Tutton's salt Cs2Fe(SO4)2·6H2O: theory against experiment

Volume. Calculations give 11.83 Å³/atom with r2SCAN+U. Experiment gives 11.87 Å³/atom (293 K, diffraction).

Density. Calculations give 2.82 g/cm³ with r2SCAN+U. Experiment gives 2.791 g/cm³ (293 K) and 2.79 g/cm³ (monoclinic, 293 K).